At the DFT-PBEsol level, Sn2SiGeO8 [Immm] (+3% biaxial strain in the (001) plane) (remark: doubtful: the gap is so narrow that the bands may be crossed or inverted) shows a calculated band gap of 0.10 eV. According to optB88-vdW, HgZnTe2 [P3m1] has a calculated band gap of 0.00 eV. At the DFT-PBE level, trigonal CdZn₂S₃ [P3m1, No. 156] (+1.2% equibiaxial strain in (0001)) shows a lattice constant a of 3.999 Å, a lattice constant c of 9.709 Å, a density of 4.190 g/cm³, a mean distance to the nearest neighbour of 2.391 Å, a shortest distance from S to its first shell of neighbours of 2.348 Å and a longest distance from S to its first shell of neighbours of 2.557 Å. At the PBE+D3 level, monoclinic Al₄P₂AsSb [Cm, No. 8] ([010] axis strained by +3%, remaining dimensions unchanged) shows a hole mass (harmonic mean over directions) of 0.242 m_e. According to DFT-PBE, YCuOS [Pmm2] (+2.4% biaxial strain in the (001) plane) (remark: doubtful: so small a gap may close between the k-points) has a calculated band gap of 0.08 eV. At the DFT-PBE level, Sn2Si4C5Ge [Pm] shows a lattice constant a of 5.907 Å, a lattice constant b of 3.327 Å, a lattice constant c of 8.467 Å, a density of 4.815 g/cm³, a mean distance to the nearest neighbour of 1.975 Å and a β of the conventional cell of 91.09 °. According to DFT-PBE, hexagonal AlCu [P6₃/mmc, No. 194] has a resistivity times mean free path, ρλ (in the basal plane) of 11.60 10⁻¹⁶ Ω m² and a resistivity times mean free path, ρλ (along c) of 11.53 10⁻¹⁶ Ω m². According to DFT (LDA), orthorhombic PbNi₂O₃ [Cmmm, No. 65] (remark: doubtful) has a volume of 12.9 Å³ per atom. At the DFT-PBEsol level, cubic CaAu₅ [F-43m, No. 216] (-3% equibiaxial strain in (111)) shows a lattice constant a of 7.648 Å, a density of 15.25 g/cm³, a mean distance to the nearest neighbour of 2.817 Å, a shortest distance from Au to its first shell of neighbours of 2.643 Å, a longest distance from Au to its first shell of neighbours of 3.438 Å and a strain normal to the (111) plane of 3.091 %. Experiment gives unstrained CaAu5 (C15b, F-43m) a = 7.747 Å. At the DFT-PBEsol level, γ-Si₃N₄ [Fd-3m, No. 227] (+1.6% equibiaxial strain in (001)) shows a volume of 8.5 Å³ per atom. Measurements on unstrained Si3N4 (P63/m) find a volume of 10.40 Å³/atom (295 K, diffraction). At the r2SCAN+D3(BJ) level, HgCl [I4/mmm] (on the lattice of HgBr) (remark: without LO-TO splitting) shows a highest zone-center phonon of 263 cm⁻¹. Experimentally, unstrained HgCl (I4/mmm) has a highest zone-centre phonon of 270 cm⁻¹ (A1g symmetric Hg-Cl stretch, Raman). According to DFT-PBEsol, orthorhombic NiCo₂B [Pnma, No. 62] (+1.5% equibiaxial strain in (001)) has a volume of 9.2 Å³ per atom. According to HSE06@PBE, trigonal Cd₂SSe [P3m1, No. 156] (+0.5% equibiaxial strain in (0001)) has a calculated smallest direct gap of 1.454 eV. According to DFT-HSE06, an atomically thin sheet of SnGeTe₂ (remark: doubtful) has an electron affinity of 3.10 eV. According to vdW-DF, monoclinic Mo₄SSe₇ [Cm, No. 8] (at 3 GPa) has a volume of 21.2 Å³ per atom. According to DFT-PBEsol, L12 NbZn₃ has an elastic constant C44 of 100.5 GPa, a Poisson's ratio (Hill average) of 0.257, a longitudinal speed of sound in a polycrystal of 5.485 km/s, a transverse speed of sound in a polycrystal of 3.139 km/s and an elastic Debye temperature of 424.6 K.